Compound; Symmetry; Case; Theory; Remark; Volume [Å^3/atom]; experiment
Cd4S3O; Cm, monoclinic; -; LDA; -; 21.6; -
Ca5Cd; P4/mmm, tetragonal; -; HSE06; -; 38.8; -
TiAg2; Cmcm, orthorhombic; -; PBEsol; not the ground state; 16.3; -
Ti3CuRh2; P4/mmm; -; r2SCAN; -; 14.6; -
In4AlPAs4; R3m, rhombohedral; -; LDA; -; 25.9; -
Nb8AlGaGe2; P422, tetragonal; -; AM05; -; 16.8; -
Na2Li2ZrO4; C2/m, monoclinic; -; MACE-MPA-0 (machine-learned potential); -; 12.6; -
LiCN (lithium cyanide); Pnma, orthorhombic; -; HSE06; -; 17.9; volume = 17.69 Å³/atom (diffraction)
zincblende magnesium telluride; -; uniaxial strain ε = -1.2% along [001]; PET-OMat-S+D3(BJ) (machine-learned potential); -; 33.0; unstrained MgTe (P63mc): volume = 33.00 Å³/atom (diffraction)
K2AgSb; Cmcm, orthorhombic; -; HSE06; -; 35.0; K2AgSb (C2221): volume = 33.97 Å³/atom (diffraction)
CoCu3Al2; Cmmm, orthorhombic; -; r2SCAN+rVV10; -; 11.9; -
Nb2WSi6; C222, orthorhombic; -; PBEsol; -; 14.0; -
LuOs2Al2B; P4/mmm; -; PET-OMat-S (machine-learned potential); -; 15.9; -
Ag2CuSnS4; I-4; -; HSE12s; -; 22.5; -
ZrSSe; P3m1, trigonal; -; vdW-DF; -; 26.7; -
Ni2AuCd; P4/mmm, tetragonal; uniaxial strain ε = -0.5% along [100]; HSE06; -; 14.3; -
Sn3Si2Ge; Imm2, orthorhombic; ε_biax = -0.5% in the (001) plane; LDA; -; 26.0; -
Pb5CdS6; C2/m; -; HSE06; -; 25.6; -
rock-salt GaAs; Fm-3m; -; r2SCAN; -; 18.9; GaAs (F-43m): volume = 22.59 Å³/atom (diffraction)
Cs2CdS2; Ibam, orthorhombic; -; LDA; -; 32.1; -
NaMgBN2; I-4m2, tetragonal; uniaxial strain ε = -2.25% along [001]; PBEsol; -; 14.7; -
B19 VPt; -; uniaxial strain ε = +4.5% along [001]; HSE06; -; 14.1; unstrained VPt (P4/mmm): volume = 14.08 Å³/atom (diffraction)
W2TaMo3; P2/m, monoclinic; -; LDA; -; 15.4; -
ZnMoN2; P63/mmc, hexagonal; ε_biax = -0.75% in the (10-10) plane; r2SCAN; -; 9.7; -